Simulation summary

MnFe6Ni7 (P4/mmm) was studied in DFT (PBEsol), where its volume equals 10.7 Å^3/atom. Within r2SCAN meta-GGA, LiVRuSi (F-43m) is found to have a volume of 12.5 Å^3/atom. Within TPSS, AlB4N5 (I-4) (-1.5% uniaxial strain along [001]) is found to have a volume of 6.7 Å^3/atom. Within r2SCAN meta-GGA, CsAgF6 (R-3) is found to have a volume of 17.5 Å^3/atom. Within r2SCAN meta-GGA, IrMn7 (Fm-3m) (+1% uniaxial strain along [001]) (remark: doubtful) is found to have a volume of 15.1 Å^3/atom. Within HSE06 hybrid DFT, Sc5PTe4 (Immm) is found to have a volume of 23.8 Å^3/atom. LaAu2CdGa2 (P-3m1) (+3% uniaxial strain along [0001]) was studied in MACE-MPA-0 (machine-learned potential), where its volume equals 21.9 Å^3/atom. Y2Ni3TlGe4 (P-4m2) was studied in DFT (PBEsol), where its volume equals 17.1 Å^3/atom. Within r2SCAN+rVV10, W4Nb3ReSn4 (Amm2) is found to have a volume of 19.2 Å^3/atom. KRuF6 (R-3) was studied in r2SCAN meta-GGA, where its volume equals 14.3 Å^3/atom. Within HSE06 hybrid DFT, CdSiN2 (I-42d) (+2.4% biaxial strain in the (001) plane) is found to have a volume of 11.9 Å^3/atom. Zr3PdNiCuAl3 (P-6) (+0.75% biaxial strain in the (11-20) plane) was studied in r2SCAN meta-GGA, where its volume equals 16.8 Å^3/atom. Within r2SCAN meta-GGA, Ta3VAu2 (P1) is found to have a volume of 16.9 Å^3/atom. Pt3AuSn8 (R-3) was studied in r2SCAN meta-GGA, where its volume equals 23.9 Å^3/atom. B7N3As2Sb2 (R3m) was studied in r2SCAN meta-GGA, where its volume equals 11.7 Å^3/atom. Within r2SCAN+SOC, TaPd6Zn (P4/mmm) (at 12 GPa) is found to have a volume of 14.1 Å^3/atom. CaAgGe (P6_3/mmc) was studied in r2SCAN meta-GGA, where its volume equals 21.8 Å^3/atom. LiZnCdGaSe4 (I-4) was studied in DFT (PBEsol), where its volume equals 24.1 Å^3/atom. Within r2SCAN+D3(BJ), C6H8As2 (P21/c) (at 2 GPa) is found to have a volume of 9.4 Å^3/atom. Experimentally, Li3In2 (R-3m) has a volume of 19.18 Å³/atom (diffraction). Within r2SCAN meta-GGA, Li3In2 (R-3m) is found to have a volume of 18.8 Å^3/atom. In6N4PAs (P3m1) (at 4 GPa) was studied in OFR2, where its volume equals 18.1 Å^3/atom. Within DFT (PBEsol), Fr4ZnP2 (R-3m) is found to have a volume of 42.7 Å^3/atom. antifluorite Mg2Ge was studied in r2SCAN meta-GGA, where its volume equals 21.4 Å^3/atom. Within SCAN, MnZnS2 (P3m1) (spins ferromagnetic) is found to have a volume of 20.7 Å^3/atom.